Computed values

Ta4Li3KO12 in Im-3 / r²SCAN / calculated direct gap Eg,dir 3.577 eV
Ce4Pt3Au in Pmm2 / LDA+SOC / net spin moment 0.17 μ_B/atom
Zn2Cd3STe4 in R3m / r²SCAN / hole effective mass (harmonic mean over directions) 0.248 m0
fcc Ir / DFT-LDA / N(E) within ~0.2 eV of EF 0.875 states/eV per atom / avg. Fermi velocity vF 8.271 10⁵ m/s / Voigt–Reuss–Hill shear modulus 237.5 GPa / VRH-averaged elastic modulus E 596.4 GPa / C11 634.8 GPa / C12 293.2 GPa; vs lab value: shear modulus 217 GPa, Young's modulus 515 GPa (fcc), C11 600 GPa (fcc, 298 K, adiabatic), C12 242 GPa (single crystal, 300 K)
Fe3CrSe4 in P-43m / MACE-MPA-0 (machine-learned potential) / longitudinal wave velocity of the polycrystalline aggregate 2.957 km/s / polycrystalline shear wave velocity 1.473 km/s / Debye temperature from elastic constants 183.3 K
CoFCl in P21/m, spins up-down-up-down / rev-vdW-DF2 / net spin moment 0.00 μ_B/atom
4H-SiC in P6_3mc / HSE / lattice parameter a 3.071 Å / unit cell dimension c 10.05 Å / ρ_calc 3.244 g cm⁻³ / mean nearest-neighbour distance 1.880 Å; vs lab value: a = 3.081, c = 10.085 Å (4H), density 3.21 g/cm³ (4-layer polytype, ceramic, sintered, mixed 4H/6H, powder with 0.6 wt% O)
Ag2Se3 in Immm / AM05 / calculated electronic band gap 0.00 eV
MnPb4Se2Te3 in I4mm, (001) plane strained biaxially by -1.2% / HSE (remark: not the ground state) / calculated electronic band gap 0.74 eV
SnCoO3 in R-3, -2% uniaxial deformation along [0001] / rigid-ion Morse (force field) / volume 11.4 Å3/atom
Ni7W in P-6m2 / GGA-PBEsol / volume 11.0 Å3/atom
Ca3W2N6 in I4/mmm, +2% biaxial strain in the (001) plane, other dimensions held / r²SCAN / N(E) within ~0.4 eV of EF 0.079 states/eV per atom / E_strained − E_unstrained 13.15 meV per atom / mean in-plane stress σ∥ (positive = tensile) 7.818 GPa
Al3Ga3InAs7 in R3m / GGA-PBEsol / E_f -0.34 eV per atom
Au2MgSiSe4 in I-42m / HSE / calculated direct gap Eg,dir 0.860 eV / hole effective mass (harmonic mean over directions) 0.251 m0
MoZnO3 in R3c / PET-OMat-S (machine-learned potential) (remark: without LO-TO splitting) / ω_max(Γ) 665 1/cm
ScTaAu8 in P4/m / MGGAC / N(E) within ~0.2 eV of EF 0.305 states/eV per atom
X2-Y2SiO5 in C2/c, -2% biaxial strain in the (001) plane / r2SCANh / calculated electronic band gap 6.40 eV; vs lab value: unstrained Y2SiO5 (C2/c): optical gap 6.69 eV (8 K)
MgHg2Be2S5 in I-4m2 / PET-OMat-S (machine-learned potential) / volume 20.6 Å3/atom
MnCa2SbO6 in C2/m / PET-OMat-S+D3(BJ) (machine-learned potential) (remark: not the ground state) / bulk modulus B 137 GPa
LaNa3Cl6 in R3 / HSE / calculated electronic band gap 6.77 eV
A15 AlV3, (001) plane strained biaxially by +1.5% / MS2 / N(E) within ~0.2 eV of EF 1.562 states/eV per atom
Mn2CaSb2 in P-3m1, (0001) plane strained biaxially by +3% / DFT-LDA (remark: not the ground state) / N(E) within ~0.2 eV of EF 1.358 states/eV per atom / spin polarization around the Fermi energy -48.76 % / maximum site-projected spin moment 3.853 μB; vs lab value: unstrained Mn2CaSb2 (P-3m1): ordered moment 3.46 μB (for Mn, neutron diffraction)
MoNb7 in P4/mmm, (110) plane strained biaxially by -1.5% / r2SCAN+D3(BJ) / N(E) within ~0.2 eV of EF 1.186 states/eV per atom / E_strained − E_unstrained 4.308 meV per atom / mean in-plane stress σ∥ (positive = tensile) -2.694 GPa
Li4Cl2IBr in I-4 / DFT-LDA / electron band mass 0.43 m0